{"compound": "ordered ZnTe0.75Se0.25", "space_group": "Pm-3m", "method": "DFT (LDA)", "volume per atom [Å3/atom]": 20.9}
{"compound": "Mn2SnS4", "space_group": "Cmmm", "method": "WC", "largest atomic spin magnetic moment [Bohr magnetons]": 4.248}
{"compound": "ordered Mg0.5Zn0.5O", "space_group": "P4/mmm", "system": "(001) biaxial strain, ε = +2%", "method": "WC", "volume per atom [Å3/atom]": 9.8}
{"compound": "Cd5ZnSSe5", "space_group": "Pm", "method": "DFT-PBE", "volume per atom [Å3/atom]": 28.0}
{"compound": "ordered Sn0.25Si0.75", "space_group": "Fmm2", "method": "DFT-PBE", "ΔHf [eV/atom]": 0.19}
{"compound": "cubic perovskite LaAlO3", "system": "(001) biaxial strain, ε = -0.75%", "method": "PET-OMAD-S (machine-learned potential)", "elastic strain energy [meV atom⁻¹]": 1.382, "average of the two in-plane principal stresses (tension taken as positive) [GPa]": -2.725}
{"compound": "SrCu2Ga", "space_group": "R-3m", "system": "uniaxially strained by -1% along [0001]", "method": "DFT-PBEsol", "volume per atom [Å3/atom]": 20.1, "experiment": "unstrained SrCu2Ga (R-3m): volume = 20.96 Å³/atom (diffraction)"}
{"compound": "HgCdZn2O4", "space_group": "P3m1", "method": "PET-OMat-S (machine-learned potential)", "lowest zone-center optical phonon frequency (negative if imaginary) [cm⁻¹]": 25.58}
{"compound": "CdHg5S6", "space_group": "Pm", "system": "-0.75% biaxial strain in the (001) plane", "method": "DFT-PBE", "elastic strain energy [meV atom⁻¹]": 0.824, "average of the two in-plane principal stresses (tension taken as positive) [GPa]": -0.664}
{"compound": "HfTa4C2N3", "space_group": "R3m", "system": "at 8 GPa", "method": "DFT-PBE", "average DOS within approximately ±0.2 eV of the Fermi level [states/eV per atom]": 0.285}
{"compound": "Cd2Hg3SeTe4", "space_group": "Imm2", "method": "DFT-PBE", "calculated band gap Eg [eV]": 0.00}
{"compound": "Sr3Ru2SnO9", "space_group": "P4/mmm", "method": "MACE-MPA-0 (machine-learned potential)", "bulk modulus B0 [GPa]": 158}
{"compound": "In2AlGaS6", "space_group": "R3", "method": "MACE-MPA-0 (machine-learned potential)", "bulk modulus B0 [GPa]": 72}
{"compound": "Ba2SmCu3O7", "space_group": "Pmmm", "system": "(001) biaxial strain, ε = -3%", "method": "DFT-PBEsol", "volume per atom [Å3/atom]": 12.6, "experiment": "unstrained Ba2SmCu3O7 (Pmmm): volume = 13.57 Å³/atom (diffraction)"}
{"compound": "Zr4MoC5", "space_group": "R-3m", "system": "+2.4% uniaxial strain along [0001], other dimensions held", "method": "DFT-r2SCAN", "nearest-neighbor distance averaged over all atoms [Å]": 2.321, "d_min(Mo–first shell) [Å]": 2.255, "longest Mo bond length in the first coordination shell [Å]": 2.255}
{"compound": "In3GaSe3S", "space_group": "P3m1", "system": "(0001) biaxial strain, ε = +0.75%", "method": "PBE+D3(BJ)", "a-axis length [Å]": 3.955, "c [Å]": 16.37, "density [g/cc]": 5.116, "nearest-neighbor distance averaged over all atoms [Å]": 2.593, "d_min(S–first shell) [Å]": 2.551, "longest S bond length in the first coordination shell [Å]": 2.551}